At the G0W0@r2SCAN (with r2SCAN's spin-orbit coupling added) level, thallium hexachloroplatinate (space group Fm-3m, No. 225) shows a theoretical least direct gap by G0W0 with spin-orbit coupling of 3.61 eV and a theoretical excess of the least direct gap over the band gap by G0W0 with spin-orbit coupling of 0.12 eV.
According to r²SCAN, Sr2YCu3O7 (space group Pmmm, No. 47) has a magnetic moment of 0.00 μB/atom.
According to r²SCAN, Tb2(AsO4)(PO4) (space group Pc, No. 7) has a density of 6.41 g/cm³ and an energy above competing phases of 46 meV/atom.
At the r²SCAN level, Ti3Pd8In5 (space group Pm-3m, No. 221) shows a density of 9.76 g/cm³, an energy above competing phases of 5 meV/atom, a cohesive energy of 4.28 eV/atom and a states at Fermi level of 0.51 per eV per atom.
According to r2SCANh, LiCa3NbN4 (space group P-1, No. 2) has a theoretical band gap of 3.20 eV.
According to optB86b-vdW, Na2TlAgBr4 (space group P4/mmm, No. 123) has a volume of 28.8 Å³/atom.
According to HSE06, KB2F7 (space group P1, No. 1) has a theoretical least direct gap of 10.82 eV.
According to HSE06, Ti(SeO3)2 (space group P21/c, No. 14) has a theoretical band gap of 4.03 eV.
At the r²SCAN level, LiZrIrPt (space group F-43m, No. 216) shows a volume of 15.7 Å³/atom.
According to r2SCAN+rVV10, KNaZn2P2 (space group Pmma, No. 51) has a static dielectric constant of 12.5.
According to r2SCAN+rVV10 with independent particles and r2SCAN+rVV10's gap, where absorption reaches 1 per μm, Sr4SiI4 (space group C2/m, No. 12) (remark: by direct transitions alone, 0.14 eV above the indirect gap) has a photon energy at which absorption reaches 1 per μm of 0.78 eV.
At the r²SCAN level, Ba2GeTe4 (space group P21/m, No. 11) shows a volume of 38.9 Å³/atom.
According to at 0 K, r2SCAN, RbSb(CO3)F2 (space group P1, No. 1) has a largest clamped Pockels coefficient r of 16.61 pm/V, a clamped n³r in the best direction of 77.5 pm/V and a largest clamped n³r over the permittivity along the field of 7.19 pm/V.
At the PBEsol level, BaRh2B2 (space group I4/mmm) shows a resistivity at 300 K of 22.9 μΩ cm.
At the r²SCAN level, AgLuTe2 (space group R-3m, No. 166) shows a formation energy of -0.95 eV/atom.
At the r²SCAN level, PuIr2B2C (space group I4/mmm, No. 139) (remark: the magnetic order is undecided) shows a magnetic moment of 0.78 μB/atom.
According to r²SCAN, Ti6Ru5Cu4 (space group I4/mmm, No. 139) has a formation energy of -0.56 eV/atom.
According to PBEsol, ThPb (space group Fm-3m, No. 225) has a formation energy of -0.26 eV/atom.
According to HSE06, LiTlSe (space group P4/nmm, No. 129) has a volume of 25.1 Å³/atom.
According to r²SCAN, sodium magnesium fluoride (space group R3c, No. 161) has a volume of 11.4 Å³/atom. Experimentally, NaMgF3 (Pnma) has a volume of 11.15 Å³/atom (50 K, diffraction).
At the r2SCAN+rVV10 level, BaBi3 (space group Pm-3m, No. 221) shows a lowest plasma frequency of any direction of 6.40 eV, a highest plasma frequency of any direction of 6.40 eV, a root-mean-square Fermi velocity of 10.12 10⁵ m/s, a resistivity times mean free path of 13.1 10⁻¹⁶ Ω m², a resistivity times mean free path, along the best axis of 13.1 10⁻¹⁶ Ω m² and a resistivity times mean free path, along the worst axis of 13.1 10⁻¹⁶ Ω m².
According to r2SCAN+rVV10, BaBiSb (space group P21/m) has a volume of 36.3 Å³/atom.
According to vdW-DF-cx, K2InBr3 (space group Cmcm) has a formation energy of -1.40 eV/atom.
At the r²SCAN level, Rb2PtTeSe (space group Imm2, No. 44) shows a volume of 32.5 Å³/atom.
According to r²SCAN, ScFeRh2 (space group Fm-3m, No. 225) has a formation energy of -0.61 eV/atom.
According to r2SCAN+D4, bismuth sulfide (space group P63mc, No. 186) has a magnetic moment of 0.00 μB/atom.
According to r²SCAN, L10 NiPd (space group P4/mmm, No. 123) has a density of 10.63 g/cm³, an energy above competing phases of 50 meV/atom, a cohesive energy of 4.34 eV/atom and a states at Fermi level of 1.29 per eV per atom.
According to r2SCAN+rVV10, Ca2Ag2I (space group R-3m, No. 166) has a width of the hyperbolic range of photon energy of 0.70 eV, a chroma C* of 15, a lightness L* of 75, a redness a* of -1, a yellowness b* of 15 and a least plasma energy over polarisations of 1.94 eV.
At the r²SCAN level, orthorhombic silver thiocyanate (remark: without LO-TO splitting) shows a highest zone-center phonon of 2177 cm-1. In experiments on AgSCN (C2/c), the highest zone-centre phonon is 2150 cm⁻¹ (powder, Raman).
At the the Bethe-Salpeter equation (on r2SCAN's bands) level, Si(OH)2F2 (space group Pbca, No. 61) shows a total oscillator strength of the first bright exciton of 0.24 per nm³, a height of the lowest singlet exciton above the lowest triplet of 286.4 meV, a best-polarised oscillator strength of the first bright exciton of 0.7 per nm³, a binding energy of the lowest singlet exciton by the Bethe-Salpeter equation of 1.036 eV, a height of the first bright exciton above the lowest singlet of 611 meV and a separation of the lowest singlet from the first that isn't dark of 611 meV.
At the r²SCAN level, C49 titanium digermanide shows a density of 6.65 g/cm³, an energy above competing phases of 39 meV/atom, a cohesive energy of 4.55 eV/atom and a states at Fermi level of 0.26 per eV per atom. Experiment gives TiGe2 (TiSi2 type, Fddd) a density of 6.69 g/cm³ (X-ray).
At the r²SCAN level, PbAs2O6 (space group P-31m, No. 162) (temperature: 300) shows a share of the heat-carrying phonons' scattering that is by four-phonon collisions at 300 K by the Boltzmann equation in r2SCAN of 9 % and a free path beyond which half of the heat is carried at 300 K by the Boltzmann equation in r2SCAN of 12.5 nm.